- TaP (space group I41md), -3% biaxial strain in the (100) plane: MACE-MPA-0 (machine-learned potential) volume 14.9 Å³ per atom
- orthorhombic intermetallic Cr₃Cu (space group Cmmm): PBEsol volume 11.2 Å³ per atom
- CoGe2 (space group P42/mnm): r2SCAN volume 16.5 Å³ per atom
- α-AgSbS₂ (space group C2/c): PET-OMat-S (machine-learned potential) volume 24.5 Å³ per atom [experimental value: volume = 23.17 Å³/atom (diffraction)]
- trigonal LiYbAg₂Sb₂ (lithium ytterbium silver antimonide) (space group P3̄m1), +3% isotropic strain within the (0001) plane: SevenNet-l3i5 (machine-learned potential) volume 23.8 Å³ per atom
- rhombohedral Pt (space group R3̄m): HSE06 volume 15.2 Å³ per atom [experimental value: Pt (Fm-3m): volume = 15.08 Å³/atom (diffraction)]
- cubic intermetallic TaRuCoGa (space group F4̄3m), +2% isotropic strain within the (111) plane: OFR2 volume 14.0 Å³ per atom
- tetragonal AgAuIn₂Te₄ (silver gold indium telluride) (space group I4̄2m): PBEsol volume 32.8 Å³ per atom